WC gives oldhamite (CaS) (+1.5% isotropic strain within the (001) plane) a hole effective mass (harmonic mean over directions) of 0.495 m_0.
In the lab, CsPb0.5Sn0.5I3 (alloy, Pnma) shows a band gap of 1.34 eV (film, optical absorption). HSE06@PBE predicts that Cs2PbSnI6 [P4/m] has a calculated Eg (direct) of 0.953 eV.
PBEsol gives Ca2TiSnO6 [Pmm2] a calculated Eg (direct) of 3.257 eV.
r2SCAN gives SrYFe2O5 [I4/mmm] a largest local magnetic moment (spin contribution) of 3.830 μB.
PET-OMat-S (machine-learned potential) gives RuFe3Sn4 [R3] an atomic volume of 17.2 Å3/atom.
As measured, unstrained BiAlO3 (perovskite, R3c) has a density of 8.201 g/cm³ (from unit-cell volume). PBE predicts that BiAlO3 [R3m] (-3% isotropic strain within the (0001) plane) has an a-axis lattice constant of 5.258 angstrom, a cell parameter along the c axis of 6.858 angstrom, a volumetric mass density of 8.615 g cm⁻³, an average distance from each atom to its closest neighbor of 1.944 angstrom, a shortest bond length from Al to its first coordination sphere of 1.854 angstrom and a longest Al–X distance (X = first-shell neighbor) of 1.956 angstrom.
WC gives a 2D form of FeI2 a work function of 4.92 eV.
r2SCAN predicts that In2PAs [Pmn21] has an electron band mass of 0.05 m_0.